At the HISS level, a (110)-oriented CrPd4 surface (#87) (12.9 Å film) (remark: not the ground state) shows a calculated band gap of 0.00 eV.
According to rVV10, a sheet of Bi3Sb3S4Te5 (P1) (2 layers) has a calculated band gap of 0.31 eV.
At the r²SCAN level, a (110)-oriented B2 OsAl surface (12.7 Å film) shows a calculated band gap of 0.00 eV. In experiments on bulk OsAl (Pm-3m), the band gap is 0 eV (a metal, no gap).
According to HISS, a (10-10)-oriented Hf6GaP2 surface (#189) (6.2 Å film) has a calculated band gap of 0.00 eV.
At the HSE level, a (110)-oriented film of YPd2Sn (about 7 Å thick, with Au for the outermost Pd) shows a calculated band gap of 0.00 eV.
At the HSE12 level, the (010) surface of NaHgSe (C2/m) (13.4 Å film) shows a calculated band gap of 2.74 eV.
According to HISS, a (100)-oriented NiSb2O6 surface (#136) (4.7 Å film) has a calculated band gap of 3.57 eV. In the lab, NiSb2O6 (tetragonal trirutile, P42/mnm) shows a band gap of 3.2 eV (powder, nanostructure, UV-vis absorption).
At the HISS level, K2AgAuS2 (C2/m) shows a calculated band gap of 3.42 eV.
At the HISS level, SrMnZrN3 (#11) shows a calculated band gap of 0.00 eV.
At the r2SCAN-L level, Au2Ag3 (R-3m) shows a calculated band gap of 0.00 eV.
At the HSE level, a (110)-oriented Ti2PdCu2 surface (#129) (4.5 Å film) shows a calculated band gap of 0.00 eV.
At the optB88-vdW level, a (0001)-oriented film of Mg4IrCu2 (about 14 Å thick (on the ordered crystal's own axes)) shows a calculated band gap of 0.00 eV.
According to HSE, a (110)-oriented Au2AgAl surface (#123) (4.4 Å film) has a calculated band gap of 0.00 eV.
According to HSE, a (10-10)-oriented Y2MnGa3 surface (#194) (4.8 Å film) has a calculated band gap of 0.00 eV.
At the GGA-PBEsol level, PdAuIn2 (#225) shows a calculated band gap of 0.00 eV.
According to optPBE-vdW, the (010) surface of InGa2Al2Sb5 (Cm) (4.4 Å film) has a calculated band gap of 1.16 eV.